Computed values

Q: What does DFT-r2SCAN give for tetragonal promethium tantalum nitride (Pm3Ta2N6) [I4/mmm, #139]?
A: The mass density is 9.22 g/cm³, the formation energy ΔEcp relative to the most competing phases is -97 meV per atom and the electronic density of states at the Fermi level N(EF) is 0.12 per eV per atom.

Q: What does DFT-r2SCAN give for tetragonal strontium gallium osmium oxide (Sr2GaOsO6) [I4/m, #87]?
A: The calculated band gap is 1.03 eV.

Task: estimate the a study of an altermagnet's splitting in HSE06 (with r2SCAN's k-mesh correction) result for tetragonal strontium manganese antimonide (SrMn2Sb2) [I4_1md, #109] (remark: from a coarse k-mesh).
Answer: average altermagnetic spin splitting (HSE06) 0.083 eV

Q: What does r2SCAN+rVV10 give for TlH5P2O8 [C2/c]?
A: The mean atomic volume is 11.1 Å^3/atom.
Measurements on it find a volume of 11.78 Å³/atom (diffraction).